Computed values

Calculations on Te-site Se (SeTe) (next to 2 Pt and 1 Zr) in PtZrS<sub>2</sub>Te<sub>2</sub> [Pm] (1 of 8 replaced) with rev-vdW-DF2 yield a unit-cell parameter a of 6.148 Å, a b-axis lattice constant of 3.752 Å, a lattice constant c of 6.134 Å, an average distance from the impurity site to the 3 nearest atoms of 2.568 Å and a per-atom volume change ΔV/V<sub>0</sub> of -1.415 %. With DFT (PBE), we obtain for N substituting for C (next to 6 Ta) in Ta4NbC5 [I4/mmm] (10% N) a unit-cell parameter a of 3.162 Å, a lattice constant c of 22.39 Å, an average distance from the impurity site to the 6 nearest atoms of 2.256 Å and a per-atom volume change ΔV/V<sub>0</sub> of -0.348 %. With DFT-LDA, we obtain for a neutral missing N atom (VN) in BN [Fmm2] (24-atom simulation cell, N-rich chemical potentials) (remark: doubtful: it includes the strain energy of another functional's geometry) a formation energy E<sub>f</sub> of 8.8 eV. With HSE06@PBE, we obtain for a 2D slab of ZrHfS<sub>4</sub> [P2/m] (1 layer thick) a computed electronic band gap of 2.0 eV. With DFT (PBEsol), we obtain for the (110) surface plane of AlCu<sub>2</sub>Ti [P4mm] (4.1-Å-thick slab) (remark: doubtful: it includes the strain energy of another functional's geometry) a surface energy of 1.9 J m-2. With DFT (PBEsol), we obtain for a substitutional Pb dopant (PbMo) in Mo [Im-3m] (1 of 32 replaced) a N(E) within ~0.4 eV of E<sub>F</sub> of 0.618 states/eV per atom. With HSE06@PBE, we obtain for S substituting for Te (site 2 of 6) in a sheet of Bi2InSbTe6 (1 in 12) a computed largest eigenvalue gap in the neighborhood of the Fermi level of 0.729 eV and a computed energy gap between occupied and unoccupied states of 0.729 eV. With DFT (PBEsol), we obtain for K2AlInTe4 [I-42m] a computed electronic band gap of 1.2 eV. With PBE+D4, we obtain for rock salt ZnO a highest Gamma-point phonon wavenumber of the calculated cell of 488.1 cm⁻¹. With DFT (PBE), we obtain for Ni4CuAgTe8 [F-43m] a N(E) within ~0.4 eV of E<sub>F</sub> of 0.621 states/eV per atom. With DFT (PBE), we obtain for InAl<sub>2</sub>Sc<sub>3</sub>Y<sub>2</sub>N<sub>8</sub> [Pmm2] (remark: doubtful: the cell and its end members may not have kept one structure) an energy relative to the composition-weighted average of Y<sub>2</sub>Sc<sub>3</sub>In<sub>3</sub>N<sub>8</sub> and Y<sub>2</sub>Sc<sub>3</sub>Al<sub>3</sub>N<sub>8</sub> in their Pmm2 forms of 12.86 meV atom⁻¹. Calculations on the (11-20) surface of anti-CdCl2-type Cs2O [R-3m] (8.3 Å film) with r2SCAN meta-GGA yield a mean distance to the closest neighbouring atom of 2.671 Å, a slab thickness d between the centres of the outermost atoms of 6.735 Å and a shortest interatomic contact of 2.612 Å. Calculations on the (001) surface plane of baddeleyite-type NbNO [P2<sub>1</sub>/c] (10.2-Å-thick slab) with PBE0@PBE yield an electron affinity of 4.3 eV. Calculations on the (11-20) surface of MgZn4S5 [R3m] (3.9 Å film) with DFT (PBE) yield a surface energy of 0.3 J m-2. With DFT (PBEsol), we obtain for Pb substituting for Al in LaAlO3 [I4/mcm] (1 in 8) a substitutional energy of 9.6 eV. With DFT (PBEsol), we obtain for Nb-site Hf (HfNb) in Co<sub>4</sub>NbTi [F-43m] (1 of 4 replaced) a N(E) within ~0.4 eV of E<sub>F</sub> of 1.416 states/eV per atom and an electron spin polarization in an energy window around E<sub>F</sub> of -5.40 %. Calculations on Mo-site W (WMo) in ReMoS<sub>2</sub>Te<sub>2</sub> [Imm2] (1 of 4 replaced) with r2SCAN meta-GGA yield a N(E) within ~0.4 eV of E<sub>F</sub> of 0.387 states/eV per atom. Calculations on the (11-20) surface plane of TiAs [P6<sub>3</sub>/mmc] (7.3-Å-thick slab) with DFT (PBE) yield a mean distance to the closest neighbouring atom of 2.501 Å, a slab thickness d between the centres of the outermost atoms of 6.057 Å and a shortest interatomic contact of 2.454 Å. Calculations on the (100) surface of MoNi [P4/nmm] (11.0 Å film) with DFT (PBEsol) yield a N(E) within ~0.2 eV of E<sub>F</sub> of 0.989 states/eV per atom. With DFT (PBEsol), we obtain for Al<sub>2</sub>LuY<sub>3</sub>O<sub>9</sub> [P31m] a CBM effective mass of 0.41 m₀. Calculations on the neutral O interstitial (O<sub>i</sub>) in TaC [I4/mmm] (-2% biaxial strain in the (001) plane, 32-atom supercell) with DFT (PBE) yield a N(E) within ~0.4 eV of E<sub>F</sub> of 0.293 states/eV per atom. With DFT (PBE), we obtain for the (11-20) surface plane of InCuNi [P3m1] (10.6-Å-thick slab) a N(E) within ~0.2 eV of E<sub>F</sub> of 0.577 states/eV per atom. Calculations on the (11-20) surface plane of alpha-GeTe (8.3-Å-thick slab) with DFT (PBEsol) yield a surface energy of 0.3 J m-2. Calculations on Mn2V2O7 [C2/m] with r2SCAN meta-GGA yield a Hill shear modulus of 38.86 GPa, a Hill Young's modulus E<sub>H</sub> of 104.4 GPa, a largest atomic spin magnetic moment of 3.975 Bohr magnetons, a Poisson's ratio (Hill) of 0.343, an isotropic aggregate V<sub>P</sub> of 6.422 km s⁻¹ and a transverse wave speed c<sub>T</sub> in a polycrystalline solid of 3.139 km s⁻¹. As measured, Mn2V2O7 (alpha, triclinic, P-1) has an ordered moment of 5.19 μB (single crystal, for Mn, 4 K, single-crystal neutron diffraction refinement).